{"compound": "Ni2AuIn3", "space_group": "Cccm", "method": "SevenNet-l3i5 (machine-learned potential)", "lowest zone-centre optic mode frequency (negative when imaginary) [cm⁻¹]": 31.43}
{"compound": "scandium niobate", "space_group": "P-4m2", "method": "GW (G₀W₀@PBE)", "theoretical lowest direct bandgap [eV]": 3.108, "experimental value": "ScNbO4 (monoclinic wolframite-type, P2/c): band gap 4.8 eV (powder, UV-vis diffuse reflectance)"}
{"compound": "lanthanum lutetium oxide", "space_group": "C2/m", "system": "+1.5% uniaxial deformation along [010]", "method": "DFT-PBE", "lattice parameter a [Å]": 13.33, "cell length b [Å]": 3.898, "unit-cell edge length c [Å]": 6.387, "D_calc [g/cm^3]": 8.054, "mean NN distance [Å]": 2.250, "smallest first-neighbour distance of lutetium [Å]": 2.108}
{"compound": "Ag2InSbO5", "space_group": "P4mm", "method": "CHGNet 0.3.0 (machine-learned potential)", "bulk modulus B0 [GPa]": 86}
{"compound": "IrNi3Si4", "space_group": "Pm", "method": "DFT-PBEsol", "V/N [Å³ per atom]": 12.5}
{"compound": "SnSi7C8", "space_group": "P3m1", "system": "-1% uniaxial strain along [0001]", "method": "HSE06@PBE", "theoretical Eg [eV]": 1.83}
{"compound": "Ni2GeSi", "space_group": "Pmm2", "system": "+2.4% uniaxial strain along [001]", "method": "DFT-PBEsol", "V/N [Å³ per atom]": 12.2}
{"compound": "KBr2Cl", "space_group": "P4/mmm", "method": "PET-MAD-S 1.6 (machine-learned potential)", "V/N [Å³ per atom]": 39.7}